Computed values

Formula  Symmetry  Case  measured  Method  Remark  Result
SrCo₃O₄  Pm3̄m, cubic  -  -  DFT (PBE)  without LO-TO splitting  top optical phonon 600 cm⁻¹
ordered Ga₀.₄Al₀.₆P  I4̄m2, tetragonal  at 3 GPa  -  SCAN  -  theoretical smallest direct gap 1.840 eV
SnCSi₁₄  P4̄2m, tetragonal  -  -  PET-OMat-S (machine-learned potential)  -  lowest optical phonon at the zone centre (negative if imaginary) 84.40 cm⁻¹
TiSSe  -  2D slab, +1.5% uniaxial strain in its plane, at right angles to a shortest lattice vector  -  DFT (PBEsol)  -  work function 5.47 eV
WGe₂  I4/mmm, tetragonal  +1% biaxial strain in the (100) plane  -  r2SCAN meta-GGA  -  density of states within about 0.2 eV of the Fermi level 0.228 states/eV per atom; mean Fermi velocity 4.706 10⁵ m/s; energy relative to the unstrained cell 3.637 meV/atom; mean in-plane stress, positive in tension 3.819 GPa
Cs₃CoO₃  P2₁/c, monoclinic  -  -  r2SCAN meta-GGA  -  largest spin moment on one atom 2.840 μB
Si2GeSb4  P21/m  -  -  DFT (PBE)  -  volume 33.6 Å³ per atom
Lu₄Co₇Ni₃Ga₄  R3̄m, rhombohedral  -  -  DFT (PBE)  -  largest spin moment on one atom 1.360 μB
Si  Ia3̄, cubic  -  volume = 18.26 Å³/atom (diffraction)  DFT-LDA  -  volume 17.7 Å³ per atom
PbSrNF  R3m  -  -  PBE+SOC  -  theoretical band gap 1.29 eV
NiSn  Pnma  -1.5% uniaxial strain along [001]  -  DFT (PBEsol)  without LO-TO splitting  top optical phonon 223 cm⁻¹
SnBiSbTe₄  -  2D slab, +3% uniaxial strain in its plane, at right angles to a shortest lattice vector  -  DFT-LDA  -  electron affinity 4.84 eV
TaWMo  Fmm2, orthorhombic  +3% uniaxial strain along [100], other dimensions held  -  DFT (PBE)  -  mean distance to the nearest neighbour 2.770 Å; shortest distance from Mo to its first shell of neighbours 2.743 Å; longest distance from Mo to its first shell of neighbours 2.828 Å
GeSi₂  P3m1, trigonal  +2% uniaxial strain along [0001]  -  DFT (PBEsol)  -  mean electron mass 0.27 electron masses
β-GaS  -  -  highest zone-centre phonon = 360.6 cm⁻¹ (β, single crystal, 298 K, A1g, highest Raman-active mode, Raman scattering)  DFT-LDA  without LO-TO splitting  top optical phonon 372 cm⁻¹
Co₂Pt₂PdNi  C2/m, monoclinic  at 3 GPa  -  DFT (PBE)  -  density of states within about 0.2 eV of the Fermi level 1.075 states/eV per atom; spin polarisation near the Fermi level -58.84 %; largest spin moment on one atom 1.918 μB